DFT results

Within r2SCAN meta-GGA, Lu15Bi16ReO48 (P1) (remark: the magnetic order is undecided) is found to have a magnetic moment of 0.03 μB/atom.
The (011) surface of ZrAu3 (Pmmn) was studied in DFT (PBEsol), where its E$_{surf}$ equals 1.39 J/m2.
Within HSE06+D3, BeMgTe$_{2}$ (I$\bar{4}$2d, no. 122) is found to have a calculated band-gap energy of 2.69 eV.
Within r2SCAN meta-GGA, CdBeGe$_{2}$As$_{4}$ (I$\bar{4}$, no. 82) is found to have a modulus of rigidity (G) of 42 GPa and an elastic modulus (E) of 104 GPa.
columbite-type V$_{2}$ZnO$_{6}$ was studied in HSE06 hybrid DFT, where its calculated band-gap energy equals 3.51 eV. Measurements on V2ZnO6 (C2/m) find a band gap of 2.09 eV (powder, diffuse reflectance).
Within r2SCAN meta-GGA, FeDySi (P4/nmm, no. 129) is found to have a V/N of 18.0 Å3/atom.
Within HSE06 with spin-orbit coupling, Bi3SbTe6 (R3m) is found to have a ΔE$_{g}$ (smallest vertical gap minus band gap, HSE06 with SOC) of 0.12 eV and a HSE06 band gap reduction due to spin-orbit coupling of 0.68 eV.
A neutral Ta vacancy in Zn2TaN3 (Cmc21) was studied in r2SCAN meta-GGA, where its change in net spin moment caused by a single vacancy equals 1 Bohr magnetons.
Rb$_{2}$SiS$_{3}$ (C2/m, no. 12) was studied in r2SCAN meta-GGA, where its vertical energy gap from the conduction band edge to the next band up equals 0.90 eV, its minimum energy spacing between the highest and second-highest valence bands near the band edge equals 0.00 eV, its smallest principal effective mass of holes equals 5.26 m₀, its highest hole effective mass in any crystal direction equals 8.22 m₀, its splitting between the spin-up and spin-down valence band maxima equals 0.00 eV and its splitting between the top two valence bands at the VBM equals 0.22 eV.
Bi$_{4}$O$_{7}$ (P$\bar{1}$, no. 2) was studied in DD-r²SCANH with spin-orbit coupling, where its calculated band-gap energy equals 2.70 eV. Measurements on it find a band gap of 1.89 eV (optical gap quoted from earlier work).
Within r2SCAN meta-GGA, AuBe5-type Ni$_{5}$Zr (F$\bar{4}$3m, no. 216) is found to have a spin polarization of the current (negative for minority spin) of 17 %, a minimum plasma frequency over all directions of 2.67 eV, a maximum directional plasma frequency ω$_{p}$,max of 2.67 eV, an electron mean free path–resistivity product λρ_0 of 18.6 10⁻¹⁶ Ω m², a resistivity × electron MFP, best axis of 18.6 10⁻¹⁶ Ω m² and a resistivity–mean free path product along the least favorable axis of 18.6 10⁻¹⁶ Ω m².
Within r2SCAN meta-GGA, the Be$_{4}$Ti(116) surface (I4/mmm, no. 139) is found to have an E$_{surf}$ of 2.62 J/m2.
Within r2SCAN meta-GGA, Pt$_{8}$Mn (I4/mmm, no. 139) is found to have an elongation of the Wulff polyhedron of 1.05, an equilibrium crystal shape (ECS) flatness of 1, a dominant facet family's share of the equilibrium crystal shape (ECS) area of 63.8 %, an average surface energy of the equilibrium crystal shape of 1.81 J/m2, a formation energy of a 5 nm nanoparticle of -0.022 eV/atom and a Wulff shape sphericity Ψ of 0.92.
the Ir$_{5}$Nb(131) surface (Cmmm, no. 65) was studied in RPA, on RPBE's structures, where its CO adsorption energy (RPA) equals -1.90 eV.
Within r2SCAN meta-GGA, WC-type TaC (NM calculation) is found to have an E$_{form}$ of -0.24 eV/atom. Experiment gives TaC (Fm-3m) a formation enthalpy of -144.1 kJ/mol (compiled thermochemical value).
BiGaO3 (Pcca) was studied in DD-RSH-CAM with spin-orbit coupling, where its calculated band-gap energy equals 3.71 eV.
Within r²SCAN+rVV10, In$_{15}$CuSb$_{8}$P$_{8}$ (C2, no. 5) is found to have a magnetic moment of 0.00 μB/atom.
the TiAg$_{2}$Cs$_{2}$S$_{4}$(001) surface (P4$_{2}$/mcm, no. 132) was studied in r2SCAN meta-GGA, where its ionization potential equals 2.34 eV.
Cd$_{5}$Co$_{2}$Hf$_{4}$ (P2/m, no. 10) was studied in r2SCAN meta-GGA, where its modulus of rigidity (G) equals 43 GPa and its elastic modulus (E) equals 111 GPa.
Within r2SCAN meta-GGA, TiHfP (Pnma, no. 62) is found to have a V/N of 16.1 Å3/atom.
Within r²SCAN+U, VHf$_{7}$Cr$_{8}$F$_{48}$ (I4/mmm, no. 139) is found to have a theoretical density of 4.07 g/cm3, an energy relative to competing phases of 49 meV/atom and a density of states at the Fermi level of 0.24 per eV per atom.
NiLaAsO (P4/nmm, no. 129) was studied in r2SCAN meta-GGA, where its calculated band-gap energy equals 0.00 eV. Measurements on it find a band gap of 0 eV (a metal, no gap).
Within r²SCAN+rVV10, the Ce$_{3}$LiS$_{6}$(111) surface (Cmc2$_{1}$, no. 36) is found to have an E$_{surf}$ of 0.67 J/m2.
BiSb3Te3 (R3m) was studied in r²SCAN+rVV10, where its E$_{form}$ equals -0.13 eV/atom.